Computed values

| formula | symmetry | system | functional | remark | result | experiment |
|---|---|---|---|---|---|---|
| LaS4Tl2Y | P2/m | (001) plane strained biaxially by +2.4%, remaining dimensions unchanged | MACE-MPA-0 (machine-learned potential) | - | strain energy 9.622 meV/atom; half-trace of the in-plane stress tensor (compression negative) 2.192 GPa | - |
| ilmenite-type LiNbO3 | R-3 | +1% biaxial strain in the (0001) plane, other dimensions held | GGA-PBEsol | without LO-TO splitting | maximum zone-center phonon frequency (no LO-TO splitting) 765 1/cm | unstrained LiNbO3 (R-3): highest zone-centre phonon 738 cm⁻¹ (powder, Raman scattering) |
| Cl6LiNa2Tl | Fm-3m | - | r²SCAN | - | crystallographic density Dx 3.007 g/cc; mean nearest-neighbor separation 2.719 angstrom; unit-cell parameter a 10.12 angstrom; average of the 12 shortest interatomic distances from the Na site 3.580 angstrom | - |
| BeSe3Te2Zn4 | Imm2 | - | GGA-PBEsol | doubtful | static dielectric constant ε0 10.5 | - |
| wurtzite-derived GeMgN2 | - | - | r²SCAN | - | formation energy per atom -0.73 eV/atom | - |
| NiO8Re2 | P-3m1 | under biaxial strain of +3% in the (0001) plane | RS-DDH | - | calculated energy band gap 5.74 eV | - |
| CaIn2SnO6 | R3 | - | HSE06 | - | unit-cell parameter a 5.519 angstrom; cell parameter along the c axis 14.74 angstrom; crystallographic density Dx 6.205 g/cc; mean nearest-neighbor separation 2.106 angstrom; d_min(Ca–first shell) 2.259 angstrom; maximum distance from Ca to its first-shell neighbors 2.447 angstrom | - |
| WRuIr2 | P4/mmm | on the lattice of WRuNi2 | HSE06 | - | calculated energy band gap 0.00 eV | - |